DFT results

Within DFT-PBE, NbVO5 (Pmc21) is found to have an atomic volume of 16.1 Å³/atom.

Within SevenNet-l3i5 (machine-learned potential), ZnGeN2 (P3m1) is found to have an atomic volume of 12.0 Å³/atom. When ZnGeN2 (Pna21) is measured, the volume is 11.40 Å³/atom (diffraction).

BaZnPF (P4/nmm) was studied in PET-MAD-S 1.6+D3(BJ) (machine-learned potential), where its atomic volume equals 19.9 Å³/atom. When BaZnPF (P4/nmm) is measured, the volume is 20.42 Å³/atom (293 K, diffraction).

Within Stillinger-Weber (force field), Zn8Se2Te5S (Pm) is found to have an atomic volume of 25.9 Å³/atom.

Within SevenNet-0 (machine-learned potential), FeIn2O4 (Fd-3m) is found to have an atomic volume of 13.5 Å³/atom.

Within rev-vdW-DF2, 3R-MoTe2 is found to have an atomic volume of 25.7 Å³/atom. In the lab, MoTe2 (P63/mmc) shows a volume of 24.96 Å³/atom (diffraction).

Ba3SrTa2O9 (P-3m1) was studied in MACE-MPA-0+D3(BJ) (machine-learned potential), where its atomic volume equals 15.7 Å³/atom. Experiment gives Ba3SrTa2O9 (P63/mmc) a volume of 16.34 Å³/atom (diffraction).

Within DFT-PBEsol, Pb5S2Se2Te (R-3m) is found to have an atomic volume of 28.2 Å³/atom.

La3SiI5 (P-1) was studied in DFT-PBEsol, where its atomic volume equals 39.6 Å³/atom.

Within DFT (LDA), Ag3CrO4Cl (P4/nmm) is found to have an atomic volume of 14.5 Å³/atom. As measured, it has a volume of 16.10 Å³/atom (293 K, diffraction).

In2GaAl3Sb6 (Cm) was studied in DFT-r2SCAN, where its atomic volume equals 31.2 Å³/atom.

AlGa3 (Pm-3m) was studied in PET-OMat-S (machine-learned potential), where its atomic volume equals 18.2 Å³/atom.

Within PET-OMat-S (machine-learned potential), MnZnSe2 (P3m1) is found to have an atomic volume of 24.8 Å³/atom.

CuScAsCl (R3m) was studied in optB88-vdW, where its atomic volume equals 23.1 Å³/atom.

Within DFT-PBEsol, Zr2PdZn (P4/mmm) is found to have an atomic volume of 17.9 Å³/atom.

Within DFT-PBE, LiPt (P-6m2) is found to have an atomic volume of 13.9 Å³/atom. Experimentally, it has a volume of 13.62 Å³/atom (diffraction).

Within DFT-PBEsol, Pr2InGe2 (P4/mbm) is found to have an atomic volume of 23.4 Å³/atom. In the lab, it shows a volume of 24.66 Å³/atom (diffraction).

In2AlSb3 (I-4m2) was studied in DFT-PBE, where its atomic volume equals 33.9 Å³/atom.

Hf2GeSi3N8 (Cm) was studied in PET-OMat-S (machine-learned potential), where its atomic volume equals 10.8 Å³/atom.

TiMoC (I-4m2) was studied in DFT-r2SCAN, where its atomic volume equals 12.9 Å³/atom.

Within DFT-r2SCAN, zinc blende SnGe is found to have an atomic volume of 28.8 Å³/atom.

VSn2PtS8 (P2) was studied in PBE+D3(BJ), where its atomic volume equals 20.0 Å³/atom.

Within r2SCAN+D3(BJ), W2TiMoSe8 (Pmm2) is found to have an atomic volume of 20.8 Å³/atom.

Within DFT-PBEsol, TaNbVCN2 (Pm) is found to have an atomic volume of 10.7 Å³/atom.

LaLu5Sc2O12 (Cm) was studied in DFT-r2SCAN, where its atomic volume equals 13.4 Å³/atom.

TaNbO5 (P1) was studied in SevenNet-0+D3(BJ) (machine-learned potential), where its atomic volume equals 13.2 Å³/atom.

Within DFT-PBEsol, GeSi2C2Sn (I-4m2) is found to have an atomic volume of 15.3 Å³/atom.

Within r2SCAN+D3(BJ)-ATM, Ag8SO3 (F-43m) is found to have an atomic volume of 19.6 Å³/atom.

Within DFT-PBEsol, Al5P3As2 (R3m) is found to have an atomic volume of 21.4 Å³/atom.

Bi2Sb2SeTe5 (Cm) was studied in SevenNet-l3i5+D3(BJ) (machine-learned potential), where its atomic volume equals 31.8 Å³/atom.

MnFeSeTe (Pmm2) was studied in PBE+D3(BJ), where its atomic volume equals 19.2 Å³/atom.

Within DFT-r2SCAN, Cs4Au7Sn2 (R-3m) is found to have an atomic volume of 31.7 Å³/atom. As measured, it has a volume of 30.41 Å³/atom (diffraction).